We ran DFT-PBEsol on the (110) face of cubic cesium lithium iron chloride Cs$_{2}$LiFeCl$_{6}$ (space group Fm-3m) (film thickness 14.1 Å) (remark: not the ground state) and found that its largest spin moment on one atom is 3.869 μB.

We ran DFT (LDA) on neutral F at an interstitial site in triclinic ordered Ga$_{0.625}$Al$_{0.375}$P$_{0.625}$As$_{0.375}$ (space group P1) (32-atom cell, μ$_{i}$ = μ$_{i}$(pure element)) (remark: doubtful: it includes the strain energy of another functional's geometry) and found that its defect formation energy is -2.76 eV.

We ran PBEsol+SOC on ErPd2Si2 (space group No. 139) and found that its net moment is 0.48 μB per atom. Experimentally, ErPd2Si2 (I4/mmm) has a saturation moment per atom of 1.52 μB (single crystal, in a saturating field, along c, 1.8 K, vibrating-sample magnetometry at 120 kOe along the easy c axis).

When Se substituting for Zn in Ag2ZnSiO4 (space group Pc) (1 in 4) is calculated with TPSSh, the computed widest gap near the Fermi level is 1.512 eV and the computed gap between filled and empty levels is 1.512 eV.

When monoclinic ordered Al$_{0.5}$In$_{0.5}$Se (space group Cm) is calculated with MACE-MPA-0+D3(BJ) (machine-learned potential), the shear modulus (Hill average) is 15.45 GPa, the Young's modulus (Hill average) is 38.30 GPa, the energy of mixing from InSe and AlSe in the R3m structure is 1.963 meV/atom and the Poisson's ratio (Hill average) is 0.240.

When Sr2Au3Al6 (space group P-62m) is calculated with DFT-PBEsol, the bulk modulus is 74 GPa.

We ran DFT-r2SCAN on orthorhombic NiSO$_{4}$ (space group Cmcm) (remark: not the ground state) and found that its lattice constant a is 5.164 Å, its lattice constant b is 7.850 Å and its lattice constant c is 6.294 Å. In experiments on NiSO4 (Cmcm), a = 5.155, b = 7.842, c = 6.338 Å (diffraction, on the paper's own axes).

When the (110) face of tetragonal TiAgAl$_{2}$ intermetallic (space group P4mm) (film thickness 4.2 Å) is calculated with DFT-r2SCAN, the work function is 4.12 eV.

We ran DFT-r2SCAN on the (100) face of monoclinic ordered PbS$_{0.25}$Se$_{0.75}$ (space group P2$_{1}$/m) (film thickness 8.6 Å) and found that its ionization potential is 4.75 eV.

When As substituting for S (site 7 of 7) in MgZn6S7 (space group R3m) (1 in 21) is calculated with PET-OMat-S+D3(BJ) (machine-learned potential), the substitution energy is 3.55 eV.

We ran DFT (LDA) on cubic Fe$_{12}$CoNi$_{3}$ intermetallic (space group Pm-3m) and found that its energy of formation is 0.08 eV per atom.

We ran MACE-MPA-0 (machine-learned potential) on tetragonal RhAg$_{8}$ intermetallic (space group I4/mmm) and found that its shear modulus (Hill average) is 32.39 GPa, its Young's modulus (Hill average) is 87.14 GPa, its elastic constant C11 is 147.2 GPa, its elastic constant C12 is 51.38 GPa, its elastic constant C13 is 82.00 GPa and its elastic constant C33 is 118.3 GPa.

When monoclinic Cu$_{4}$Sc$_{2}$YLaO$_{8}$ (space group C2/m) is calculated with BEEF-vdW (remark: doubtful: it includes the strain energy of another functional's geometry), the energy of mixing from YScCu2O4 and LaScCu2O4 in the P-3m1 structure is 1.350 meV/atom.

When the (100) surface of TaNbIn (space group I4mm) (6.9 Å film) is calculated with DFT-r2SCAN, the density of states within about 0.2 eV of the Fermi level is 1.023 states/eV per atom.

When the (001) surface of Nb2V2C3 (space group C2/m) (14.9 Å film) is calculated with DFT-HSE06 (remark: doubtful: it includes the strain energy of another functional's geometry), the surface energy is 2.41 J/m².

We ran DFT-HSE06 on a neutral Te-on-Sb antisite in orthorhombic AuSbTe$_{2}$ (space group Cmmm) (cell size N$_{atoms}$ = 32) and found that its density of states within about 0.4 eV of the Fermi level is 0.408 states/eV per atom.

We ran DFT-r2SCAN on VNb2TaO8 (space group P2/m) and found that its density of states within about 0.4 eV of the Fermi level is 0.326 states/eV per atom, its spin polarisation near the Fermi level is 65.03 % and its largest spin moment on one atom is 1.970 μB.

When the (10-10) face of trigonal Mg$_{3}$RhAg$_{2}$ intermetallic (space group P-3m1) (film thickness 7.8 Å) is calculated with DFT-HSE06, the computed band gap is 0.00 eV.

When the (100) surface of In2GaAl2As5 (space group C2) (18.5 Å film) is calculated with DFT-r2SCAN, the surface energy is 1.02 J/m².

When a neutral Se-on-S antisite (site 1 of 3) in monoclinic SnZrS$_{3}$Se (space group Cm) (36-atom cell, μ$_{i}$ = μ$_{i}$(pure element)) is calculated with r2SCAN+D3(BJ), the defect formation energy is 0.30 eV.

We ran DFT-r2SCAN on substitutional Sb on the Ta site (12-fold site) in tetragonal tantalum boride Ta$_{3}$B$_{2}$ (space group P4/mbm) (substituted fraction x = 1/18) and found that its density of states within about 0.4 eV of the Fermi level is 0.271 states/eV per atom.

We ran DFT-PBEsol on the (010) surface of Mg2Au3Cu (space group Cmmm) (13.4 Å film) and found that its density of states within about 0.2 eV of the Fermi level is 0.316 states/eV per atom.

When substitutional S on the O site in tetragonal TlNa$_{2}$PO$_{4}$ (space group I-42m) (substituted fraction x = 1/16) is calculated with DD-RSH-CAM, the computed widest gap near the Fermi level is 5.542 eV and the computed gap between filled and empty levels is 5.542 eV.

When the (100) surface of BaMnRhP2 (space group I-4m2) (5.9 Å film) is calculated with SOGGA, the computed band gap is 0.00 eV.

When the (11-20) face of trigonal strontium lanthanum copper arsenide SrLaCu$_{2}$As$_{2}$ (space group P-3m1) (film thickness 4.2 Å) is calculated with DFT-HSE06, the density of states within about 0.2 eV of the Fermi level is 0.730 states/eV per atom.

When Cs substituting for Rb in RbTlIn2Cl4 (space group P2/m) (1 in 4) is calculated with DFT (LDA) (remark: doubtful: it includes the strain energy of another functional's geometry), the substitution energy is 0.01 eV.

When a neutral missing Si atom (site 2 of 9) in monoclinic ordered Sn$_{0.25}$Si$_{0.75}$ (space group Pm) (Si-rich limit, 24-atom supercell) is calculated with DFT (LDA) (remark: doubtful: it includes the strain energy of another functional's geometry), the defect formation energy is 1.34 eV.

We ran r2SCAN+rVV10 on substitutional Pb on the In site in tetragonal ordered LiIn$_{0.5}$Al$_{0.5}$Se$_{2}$ (space group I-42m) (substituted fraction x = 1/4) and found that its computed widest gap near the Fermi level is 0.367 eV and its computed gap between filled and empty levels is 0.000 eV.

When a neutral missing In atom (site 2 of 4) in monoclinic Ga$_{3}$In$_{4}$P$_{6}$As (space group Cm) (cell size N$_{atoms}$ = 42) is calculated with HISS, the computed gap between filled and empty levels is 0.000 eV.

When a neutral missing O atom (next to 2 B) in stillwellite-type SrBPO$_{5}$ (24-atom cell, μ$_{i}$ = μ$_{i}$(pure element)) is calculated with MACE-MPA-0+D3(BJ) (machine-learned potential), the defect formation energy is 6.63 eV.

We ran HSE12s on the (10-11) face of rhombohedral Ag$_{4}$Cu intermetallic (space group R-3m) (film thickness 9.8 Å) and found that its computed band gap is 0.00 eV.

When the (100) face of tetragonal BaZnAl$_{3}$ intermetallic (space group I-4m2) (film thickness 13.4 Å) is calculated with DFT (LDA), the work function is 3.65 eV.